Cs2O (11-20) (R-3m), 8.5 Å thick | PBE0@PBE | calculated smallest direct gap 2.628 eV [experiment: bulk Cs2O (R-3m): smallest direct gap 2.2 eV (powder, 4.2 K, optical absorption)]
In2GaSb3 (100) (I-4m2), 4.5 Å thick | DFT (PBEsol) | calculated smallest direct gap 0.724 eV
β-HgS (F-43m), (110) surface, 8.3 Å film | hybrid DFT (HSE06) | calculated smallest direct gap 1.561 eV [experiment: HgS (F-43m): optical gap 0.54 eV (film, absorption edge from transmission and reflection)]
vacancy-ordered double perovskite K2PtBr6 | HSE06@PBE | calculated smallest direct gap 2.111 eV
wurtzite GaP (P63mc), (10-10) surface, 6.7 Å film | HSE06@PBE | calculated smallest direct gap 2.371 eV [experiment: GaP (wurtzite, P63mc): band gap 2.13 eV (nanostructure, 4 K)]
zinc-blende AlP (F-43m), (110) surface, 3.9 Å film | DFT (PBE) | calculated smallest direct gap 2.434 eV [experiment: bulk AlP (F-43m): smallest direct gap 3.56 eV (300 K)]
AlB3N3P (010) (Cm), 7.0 Å thick | DFT (PBE) | calculated smallest direct gap 0.904 eV
ordered MgS0.5Se0.5 (11-20) (P3m1), 4.1 Å thick | HSE06@PBE | calculated smallest direct gap 4.352 eV
HfSeS (Cm), 2D sheet, 1L nanosheet | HSE06@PBE | calculated smallest direct gap 2.581 eV
Mg2PCl (P3m1), (11-20) surface, 4.0 Å film | HSE06@PBE | calculated smallest direct gap 2.982 eV
wurtzite CuCl (P63mc), (11-20) surface, 5.7 Å film | DFT (PBE) | calculated smallest direct gap 2.170 eV [experiment: bulk CuCl (F-43m): band gap 3.3 eV (at the zone centre)]
ordered In0.5Al0.5As0.5Sb0.5 (11-20) (P3m1), 10.8 Å thick | hybrid DFT (HSE06) | calculated smallest direct gap 1.571 eV
InBi, (110) film, about 10 Å thick, with P for the outermost Bi | DFT (PBE) (remark: doubtful: the gap is so narrow that the bands may be crossed or inverted) | calculated smallest direct gap 0.106 eV
BaWO4 (110) (I41/amd), 8.5 Å thick | DFT (r2SCAN) | calculated smallest direct gap 4.745 eV
rock-salt PbS (Fm-3m), (001) surface, 14.6 Å film | DFT (r2SCAN) | calculated smallest direct gap 0.905 eV [experiment: bulk PbS (rocksalt, Fm-3m): smallest direct gap 0.41 eV (300 K, direct)]
Si2CN4 (Aea2) | DFT (LDA) | calculated smallest direct gap 4.260 eV